Simulation summary

neodymium cuprate (Nd2CuO4) [I4/mmm, #139]
functional: r2SCAN
volume per atom: 13.2 Å³ per atom
experiment: volume 13.57 Å³/atom (293 K, diffraction)

CoNb [Pmma, #51]
functional: MS-PBEl
D(E) averaged from about 0.2 eV below to about 0.2 eV above EF: 0.994 states/eV per atom
mean Fermi velocity ⟨vF⟩: 3.296 10⁵ m/s

ordered ZnS0.2Te0.8 [Imm2, #44]
functional: PET-OMat-S+D3(BJ) (machine-learned potential)
remark: without LO-TO splitting
ω_max(Γ): 295 cm^-1

distorted 1T-niobium ditelluride, +1.5% biaxial strain in the (010) plane
functional: r2SCAN
largest Te–ligand distance in the first coordination shell: 2.959 Å
out-of-plane strain ε⊥ for the (010) orientation: -0.647 %

InAu3Ag [C2/c, #15]
functional: LDA
D(E) averaged from about 0.2 eV below to about 0.2 eV above EF: 0.292 states/eV per atom

Ga2AlP3 [Cm], at 4 GPa
functional: WC
mh* (harmonic average over directions): 0.325 m₀

Al2GaSc3N6 [Cm, #8], -0.8% uniaxial strain along [001]
functional: PBEsol
volume per atom: 12.0 Å³ per atom

BaHg4Sb2 [C2/m]
functional: PBEsol
ΔEf: -0.31 eV per atom